Calculated properties

Within r²SCAN+D4, β-As₂Te₃ (+2.25% biaxial strain in the (0001) plane) (remark: doubtful: the gap is so narrow that the bands may be crossed or inverted) is found to have a calculated bandgap energy of 0.14 eV. Experimentally, unstrained As2Te3 (monoclinic, C2/m) has a band gap of 1.0 eV (0 K). tetragonal Pd₃NbTa (P4mm, #99) was studied in DFT (r2SCAN), where its atomic volume equals 16.1 Å3/atom. rhombohedral Sn₂CdMgO₆ (R3, #146) was studied in MS1, where its harmonic average of the effective mass of holes over crystal directions equals 2.194 m_0. Within DFT-PBEsol, trigonal SnFe₂ (P3̄m1, #164) (spins ferromagnetic) is found to have a density of states N(E) averaged over approximately EF ± 0.4 eV of 1.065 states/eV per atom, a spin polarization near the Fermi level of -40.31 % and a largest local spin magnetic moment μ_spin of 2.619 μ_B. HfSn3O8 (Cmmm) (-0.75% biaxial strain in the (100) plane) was studied in DFT-PBEsol, where its energy difference ΔE with respect to the unstrained lattice equals 2.453 meV per atom and its direction-averaged in-plane stress σip (positive for tension) equals -3.952 GPa. Within hybrid DFT (HSE06), Au5Al (P4/mmm) (remark: doubtful: it relaxed to a cell whose proportions differ from the given one's by over 8%) is found to have a ΔEf of -0.14 eV atom⁻¹. cubic AlInO₃ (Pm3̄m, #221) was studied in MS-PBEl, where its calculated bandgap energy equals 0.00 eV. Within DFT-PBEsol, full-Heusler Ru₂TiSi (+0.5% uniaxial strain along [110]) is found to have a density of states N(E) averaged over approximately EF ± 0.2 eV of 0.035 states/eV per atom, an energy difference ΔE with respect to the unstrained lattice of 0.309 meV per atom and a stress along the uniaxial loading direction (positive for tension) of 1.729 GPa. Within vdW-DF2, rhombohedral Co₂VSi₃ (R3m, #160) is found to have a density of states N(E) averaged over approximately EF ± 0.2 eV of 0.479 states/eV per atom. rhombohedral NiFe₃S₆ (R3̄, #148) was studied in DFT-PBEsol, where its ΔEf equals -0.46 eV atom⁻¹. FeSi-type RuGe (+1.5% uniaxial strain along [001], other dimensions held) was studied in hybrid DFT (HSE06) (remark: doubtful), where its calculated bandgap energy equals 0.51 eV. Experiment gives unstrained RuGe (B20 cubic, P213) a band gap of 0.15 eV (ceramic, electrical resistivity). β1-Ni₃Si (+1.2% shear strain between [110] and [001]) was studied in PET-OMAD-S (machine-learned potential), where its energy difference ΔE with respect to the unstrained lattice equals 0.631 meV per atom and its shear stress equals 1.607 GPa. Within DFT (r2SCAN), orthorhombic NiTi₃MoSi₇ (Pmm2, #25) is found to have a density of 4.506 g/cm³, an average nearest-neighbour interatomic distance of 2.397 angstrom, a lattice constant a of 2.818 angstrom, a cell parameter along the b axis of 9.720 angstrom, a lattice parameter c of 6.658 angstrom and an average of the 8 shortest interatomic distances from the Ti site of 2.662 angstrom. Within DFT-PBEsol, CuZnO2 (P3m1) is found to have an atomic volume of 11.5 Å3/atom. Within Hartree-Fock, trigonal Cd₅HgS₂Te₄ (P3m1, #156) is found to have a calculated Eg (direct) of 6.388 eV. tetragonal ZnCuBaGe₂ (I4̄m2, #119) was studied in r²SCAN+SOC, where its atomic volume equals 20.7 Å3/atom. O3-CoNaO₂ (+1% uniaxial strain along [1-100]) was studied in DFT-PBEsol (remark: doubtful), where its static k value equals 11.1. Within DFT (r2SCAN), In3GaSn4 (Cmmm) is found to have a lattice constant a of 4.199 angstrom, a cell parameter along the b axis of 4.813 angstrom, a lattice parameter c of 20.57 angstrom, a density of 7.104 g/cm³ and an average nearest-neighbour interatomic distance of 3.152 angstrom. Au7In2Ga2 (C2/m) (-1.5% biaxial strain in the (001) plane, other dimensions held) was studied in DFT-PBEsol, where its density of states N(E) averaged over approximately EF ± 0.4 eV equals 0.280 states/eV per atom, its energy difference ΔE with respect to the unstrained lattice equals 7.673 meV per atom and its direction-averaged in-plane stress σip (positive for tension) equals -4.415 GPa. Within PET-OMAD-S (machine-learned potential), C15 Cr₂Ti (at 12 GPa) is found to have an atomic volume of 12.3 Å3/atom. Experiment gives Cr2Ti (P63/mmc) at ambient pressure a volume of 14.05 Å³/atom (diffraction). Within DFT (LDA), Cd3Zn3SeTe5 (P3m1) is found to have a harmonic average of the effective mass of holes over crystal directions of 0.167 m_0. Within TPSS, In3Al2B2N7 (I4mm) is found to have a density of states N(E) averaged over approximately EF ± 0.4 eV of 0.143 states/eV per atom. Within DFT (r2SCAN), rhombohedral Ti₄C₃Sb (R3̄m, #166) is found to have an atomic volume of 12.6 Å3/atom. Within DFT (r2SCAN), tetragonal Ni₂PtTiGe₂ (P4mm, #99) is found to have a ΔEf of -0.45 eV atom⁻¹. Within PET-OMat-S (machine-learned potential), rhombohedral GaIn₃BP₅ (R3m, #160) is found to have a K0 of 67 GPa. K2PbZn2S4 (C2/m) was studied in DFT-PBEsol, where its atomic volume equals 24.3 Å3/atom. Within DFT (r2SCAN), tetragonal SnK₂Br₆ (I4/m, #87) (on the lattice of K2GeBr6) is found to have an absorption edge at α = 10 μm⁻¹ of 2.912 eV, a 589 nm reflectivity of 13.43 %, a refractive index at 589 nm of 2.156, a k (589 nm) of 0.019, a refractive index at 193 nm of 2.121 and a k (193 nm) of 0.814. Within SevenNet-l3i5+D3(BJ) (machine-learned potential), monoclinic C₆H₁₆ClIN₂Zn (C2/c, #15) is found to have a softest optical mode frequency at q = 0 (negative if unstable) of 18.83 cm⁻¹. Within HSE06+BSE, α-Ga₂O₃ (-2.4% biaxial strain in the (10-10) plane) is found to have an index of refraction at 589 nm (excitons included) of 1.988. In experiments on Ga2O3 (R-3c), the refractive index is 2.01 (film, 269 nm, at 633 nm, spectroscopic ellipsometry). Within DFT (r2SCAN), hafnon (HfSiO₄) (+1.5% uniaxial strain along [110]) (remark: doubtful) is found to have a CBM effective mass of 1.73 m_0. Within MACE-MPA-0 (machine-learned potential), tetragonal AlIn₃P₂Sb₂ (P4̄m2, #115) is found to have an atomic volume of 29.0 Å3/atom. cubic SnCo₂Hf (Pm3̄m, #221) was studied in MS-B86bl (remark: doubtful: it includes the strain energy of another functional's geometry), where its ΔEf equals -0.36 eV atom⁻¹.